Calculated properties

ordered Ge0.25Si0.75 (P-4m2, No. 115) was studied in PBEsol (remark: without LO-TO splitting), where its highest optical phonon frequency at Γ equals 487 1/cm. Experiment gives Ge0.25Si0.75 (diamond-type random alloy, Fd-3m) a highest zone-centre phonon of 502 cm⁻¹ (film, 300 K, Raman scattering).
ZrP2O6F2 (P-3m1) (+1% biaxial strain in the (0001) plane) was studied in r²SCAN+D3(BJ) (remark: without LO-TO splitting), where its highest optical phonon frequency at Γ equals 1143 1/cm.
Within PET-MAD-S 1.6 (machine-learned potential), NaBe4As3 (P4/mmm) (remark: without LO-TO splitting) is found to have a highest optical phonon frequency at Γ of 547 1/cm.
CoKO2 (P4/nmm, No. 129) was studied in PET-OMat-S (machine-learned potential) (remark: not the ground state; without LO-TO splitting), where its highest optical phonon frequency at Γ equals 745 1/cm.
Within PET-OMat-S (machine-learned potential), AgCuRhTa (F-43m, No. 216) (remark: without LO-TO splitting) is found to have a highest optical phonon frequency at Γ of 178 1/cm.
PbS2Se2Si (C2, No. 5) was studied in LDA (remark: doubtful: it relaxed to a cell whose proportions differ from the given one's by over 8%; without LO-TO splitting), where its highest optical phonon frequency at Γ equals 530 1/cm.
Within PBEsol, Hf5S (C2/m, No. 12) (remark: without LO-TO splitting) is found to have a highest optical phonon frequency at Γ of 355 1/cm.
Within r2SCAN, LaNiSi2 (R-3m, No. 166) (keeping the SrNiSi2 lattice) (remark: without LO-TO splitting) is found to have a highest optical phonon frequency at Γ of 320 1/cm.
Within r2SCAN, Nb5W (Cmmm, No. 65) (remark: without LO-TO splitting) is found to have a highest optical phonon frequency at Γ of 207 1/cm.
bromosilane (Cmc21, No. 36) (pressure: 2 GPa) was studied in rVV10 (remark: without LO-TO splitting), where its highest optical phonon frequency at Γ equals 2265 1/cm.
B5N2P2As (R3m) was studied in r2SCAN (remark: without LO-TO splitting), where its highest optical phonon frequency at Γ equals 1018 1/cm.
Within HSE06, LaPt2Zn2 (P4/mmm) (remark: without LO-TO splitting) is found to have a highest optical phonon frequency at Γ of 224 1/cm.